Al2 Li3 Mg1 (#141)
functional: r2SCAN+rVV10
V/N: 17.3 A^3/atom

cubic Laves phase lanthanum dialuminide (#227), (210) face
functional: r²SCAN
γ_surf: 1.23 J m⁻²

EuCuH3 (Pm-3m)
functional: r²SCAN
maximum local magnetic moment: 6.72 μ_B
magnetic polarization J: 1.63 T
Fermi-level spin polarization magnitude: 7 %
energy change from FM to the most stable non-FM ordering: 24 meV per magnetic atom

Ca3 Cr1 Ni4 O32 S8 (#2)
functional: r2SCAN+U
remark: the magnetic order is undecided
net spin moment: 0.08 μ_B/atom

As1 Hg1 Na1 O4 (#63)
functional: r²SCAN
rigidity modulus: 17 GPa
Young's modulus (Y): 47 GPa

Au1 Ca3 (#62)
functional: r²SCAN
V/N: 32.9 A^3/atom
experiment: volume = 33.03 Å³/atom (diffraction)

Co2 O7 Y2 (#227)
functional: r²SCAN
V/N: 10.7 A^3/atom

orthorhombic NiGe (Pnma)
functional: r²SCAN
r2SCAN resistivity of a square wire of width 8 nm at 300 K: 20.5 μΩ-cm

LiCrSi2O6 (C2/c)
functional: r2SCAN+U
remark: the magnetic order is undecided
net spin moment: 0.00 μ_B/atom

Ba4SiAs4 (P-43n), (110) surface
functional: r2SCAN+rVV10
remark: perhaps lowered by a distortion
γ_surf: 0.93 J m⁻²

Ag2 Ge1 Hg1 S3 Te1 (#1)
functional: HSE
calculated band gap: 1.47 eV

ordered Ba₀.₈Sr₀.₂SnO₃ (#123)
functional: r²SCAN
optical dielectric constant calculated with r2SCAN: 4.25

B2 Lu1 Os3 (#191)
functional: r²SCAN
V/N: 13.1 A^3/atom
experiment: volume = 13.16 Å³/atom (diffraction)

Gd2 Os1 (#139)
functional: r2SCAN+rVV10
ρ: 10.92 g/cm³
formation energy ΔEcp relative to the most competing phases: 45 meV/atom
cohesive energy: 5.86 eV/atom
D(EF): 0.43 per eV per atom

Ca₃Al₂O₆ (tricalcium aluminate) (#139), neutral O vacancy, O-rich conditions
functional: HSE
ΔEf: 6.27 eV

Ba4Zr3TiO12 (I4mm), (001) surface
functional: r²SCAN
γ_surf: 1.15 J m⁻²

NaRh2Sb (Fm-3m)
functional: r2SCAN+rVV10
ρ: 9.33 g/cm³
formation energy ΔEcp relative to the most competing phases: 108 meV/atom
cohesive energy: 4.18 eV/atom
D(EF): 0.51 per eV per atom

O13 Ti8 (#148)
functional: HSE
V/N: 11.9 A^3/atom

Pd4 Si1 (#65), (110) face
functional: r²SCAN
WF: 4.57 eV

Pd23 Sb12 Ta1 Te12 (#146)
functional: r²SCAN
formation energy per atom: -0.37 eV/atom

Ti4GaN2 (Cmcm)
functional: r²SCAN
rigidity modulus: 121 GPa
Young's modulus (Y): 300 GPa

orthorhombic indium vanadate
functional: HSE
calculated band gap: 4.71 eV

Dy2 In1 Se1 (#194)
functional: r²SCAN
remark: 4f levels left out
calculated band gap: 0.00 eV

Co3 Ga2 Mn1 V2 (#224), (110) face
functional: r²SCAN
γ_surf: 2.30 J m⁻²

alpha-stannous tungstate, (010) face
functional: r²SCAN
E_vac − E_VBM: 5.27 eV

CuInSiTe4 (I-4), (001) surface
functional: r2SCAN+rVV10
remark: may be polar
γ_surf: 0.60 J m⁻²

Ca8Mg8(NO4)(AsO4)7F8 (C2)
functional: r2SCANh
formation energy per atom: -2.65 eV/atom

Rb₂S₃ (rubidium trisulfide) (#36)
functional: r2SCAN+rVV10
net spin moment: 0.00 μ_B/atom

GaAlCl4 (Pnna)
functional: HSE
calculated band gap: 5.25 eV

As7 O24 Pr1 Ti6 (#1)
functional: r²SCAN
remark: 4f moments left out
net spin moment: 0.00 μ_B/atom

Ca₂RuO₄ (dicalcium ruthenate) (#61)
functional: r²SCAN
ρ: 4.56 g/cm³
formation energy ΔEcp relative to the most competing phases: 21 meV/atom
cohesive energy: 5.50 eV/atom

Ti2CuGa (P4/mmm), (212) surface
functional: r²SCAN
γ_surf: 2.02 J m⁻²